Calculated properties

Task: estimate the r2SCAN result for ordered AlAs₀.₅Sb₀.₅ (P3m1).
Answer: speed of sound (shear waves, polycrystal) 3.033 km s⁻¹ and Debye temperature from elastic constants 338.2 K

Task: estimate the PBEsol result for Ru₃Cu (Pmm2).
Answer: speed of sound (shear waves, polycrystal) 3.203 km s⁻¹ and Debye temperature from elastic constants 454.5 K

Q: What does LDA give for Al₃PSb₂ (Imm2)?
A: The speed of sound (shear waves, polycrystal) is 3.079 km s⁻¹ and the Debye temperature from elastic constants is 347.3 K.

Task: estimate the PBE result for ordered Ga₀.₅Al₀.₅P₀.₅Sb₀.₅ (Pmm2).
Answer: speed of sound (shear waves, polycrystal) 2.980 km s⁻¹ and Debye temperature from elastic constants 335.8 K

Q: What does optB88-vdW give for TaSe2 (Pa-3)?
A: The speed of sound (shear waves, polycrystal) is 2.102 km s⁻¹ and the Debye temperature from elastic constants is 250.7 K.
Experiment gives TaSe2 (1T, commensurate CDW (star-of-David), triclinic AC stacking, P-1) a Debye temperature of 206 K (single crystal, calorimetric, specific heat).

Q: What does GFN1-xTB (tight binding) give for ZrSnPt2S8 (C2/m)?
A: The speed of sound (shear waves, polycrystal) is 1.612 km s⁻¹ and the Debye temperature from elastic constants is 198.6 K.

Task: estimate the PBE result for ZrSi₂ (Fddd).
Answer: speed of sound (shear waves, polycrystal) 4.483 km s⁻¹ and Debye temperature from elastic constants 576.9 K
As measured, ZrSi2 (Cmcm) has a Debye temperature of 678 K.

Task: estimate the PBEsol result for ordered Cd₀.₅Zn₀.₅Te (I4̄2d).
Answer: speed of sound (shear waves, polycrystal) 1.793 km s⁻¹ and Debye temperature from elastic constants 191.1 K

Q: What does r2SCAN give for In2AlP2As (P3m1)?
A: The speed of sound (shear waves, polycrystal) is 2.891 km s⁻¹ and the Debye temperature from elastic constants is 328.9 K.

Q: What does PBEsol give for ordered Ta₀.₅Nb₀.₅ (Cmmm)?
A: The speed of sound (shear waves, polycrystal) is 2.023 km s⁻¹ and the Debye temperature from elastic constants is 261.1 K.
Measurements on Ta0.5Nb0.5 (alloy, Im-3m) find a Debye temperature of 239 K (calorimetric, T³ term of normal-state heat capacity).

Q: What does PBE give for GaAl₂SbAs₂ (I4̄m2)?
A: The speed of sound (shear waves, polycrystal) is 2.875 km s⁻¹ and the Debye temperature from elastic constants is 321.6 K.

Q: What does CHGNet 0.3.0 (machine-learned potential) give for Ge (P43212) (remark: doubtful: it relaxed to a cell whose proportions differ from the given one's by over 8%)?
A: The speed of sound (shear waves, polycrystal) is 1.084 km s⁻¹ and the Debye temperature from elastic constants is 133.0 K.
Experiment gives Ge (cubic, Fd-3m) a transverse speed of sound of 3.207 km/s (0 K). Experiment gives Ge (phase not stated) a Debye temperature of 374 K (low-temperature value).

Q: What does PBEsol give for WZ AlAs?
A: The speed of sound (shear waves, polycrystal) is 3.208 km s⁻¹ and the Debye temperature from elastic constants is 374.5 K.
Experiment gives AlAs (sphalerite, F-43m) a Debye temperature of 417 K.

Task: estimate the GFN1-xTB (tight binding) result for In2PAs (P-4m2).
Answer: speed of sound (shear waves, polycrystal) 1.836 km s⁻¹ and Debye temperature from elastic constants 204.8 K

Task: estimate the PBEsol result for CrB-type ThPt.
Answer: speed of sound (shear waves, polycrystal) 1.388 km s⁻¹ and Debye temperature from elastic constants 162.4 K

Task: estimate the PBEsol result for ε-W₂C.
Answer: speed of sound (shear waves, polycrystal) 3.281 km s⁻¹ and Debye temperature from elastic constants 471.2 K
Measurements on W2C (phase not stated) find a Debye temperature of 330 K.

Task: estimate the PBE result for MgHfO3 (C2/m).
Answer: speed of sound (shear waves, polycrystal) 2.461 km s⁻¹ and Debye temperature from elastic constants 348.4 K

Task: estimate the PBE result for Al3PAsSb (Imm2) (on the lattice of Ga3PAsSb).
Answer: speed of sound (shear waves, polycrystal) 3.274 km s⁻¹ and Debye temperature from elastic constants 372.0 K

Task: estimate the PBEsol result for GaAl₅N₆ (R3).
Answer: speed of sound (shear waves, polycrystal) 5.584 km s⁻¹ and Debye temperature from elastic constants 840.3 K

Task: estimate the SevenNet-l3i5 (machine-learned potential) result for ordered Hf₀.₅Zr₀.₅N (Cm).
Answer: speed of sound (shear waves, polycrystal) 3.449 km s⁻¹ and Debye temperature from elastic constants 500.8 K

Task: estimate the GFN1-xTB (tight binding) result for Si-III.
Answer: speed of sound (shear waves, polycrystal) 4.240 km s⁻¹ and Debye temperature from elastic constants 515.5 K
In the lab, it shows a Debye temperature of 517 K (polycrystal, calorimetric, low-temperature heat capacity). In the lab, Si (Fd-3m) shows a transverse speed of sound of 5.41 km/s.

Task: estimate the PBE result for B₃AlP₃Sb (Amm2).
Answer: speed of sound (shear waves, polycrystal) 3.958 km s⁻¹ and Debye temperature from elastic constants 527.6 K

Task: estimate the PBE+D3(BJ) result for CuSnO₂ (I4mm).
Answer: speed of sound (shear waves, polycrystal) 1.990 km s⁻¹ and Debye temperature from elastic constants 267.2 K

Q: What does PBEsol give for ordered In₀.₅Al₀.₅N (P4̄m2)?
A: The speed of sound (shear waves, polycrystal) is 3.778 km s⁻¹ and the Debye temperature from elastic constants is 537.2 K.

Task: estimate the PBEsol result for fcc Cu.
Answer: speed of sound (shear waves, polycrystal) 2.514 km s⁻¹ and Debye temperature from elastic constants 374.1 K
As measured, Cu (Fm-3m) has a transverse speed of sound of 2243 m/s (polycrystal, unstressed, polarised parallel to later stress axis, EMAR) and a Debye temperature of 340 K (approximate value).

Q: What does PBE give for ordered W₀.₅Mo₀.₅N (Pmm2)?
A: The speed of sound (shear waves, polycrystal) is 3.287 km s⁻¹ and the Debye temperature from elastic constants is 504.5 K.

Task: estimate the LDA result for GeZrO₄ (Cmmm).
Answer: speed of sound (shear waves, polycrystal) 4.432 km s⁻¹ and Debye temperature from elastic constants 665.8 K

Task: estimate the PBEsol result for Cu2O (Pn-3m) (remark: doubtful).
Answer: speed of sound (shear waves, polycrystal) 0.940 km s⁻¹

Task: estimate the rVV10 result for GeSe (P63/mmc).
Answer: speed of sound (shear waves, polycrystal) 2.395 km s⁻¹ and Debye temperature from elastic constants 274.4 K

Task: estimate the PBE result for Ti2ZnSn (Pmmm).
Answer: speed of sound (shear waves, polycrystal) 2.943 km s⁻¹ and Debye temperature from elastic constants 375.2 K

Task: estimate the LDA result for Au₃TaS₂Te₂ (Cmm2).
Answer: speed of sound (shear waves, polycrystal) 1.565 km s⁻¹ and Debye temperature from elastic constants 174.4 K

Q: What does PBE give for Hg₃SeTe₂ (P3m1) (remark: doubtful: the k-mesh, or the interpolation on it, may be too coarse)?
A: The speed of sound (shear waves, polycrystal) is 1.289 km s⁻¹ and the Debye temperature from elastic constants is 132.2 K.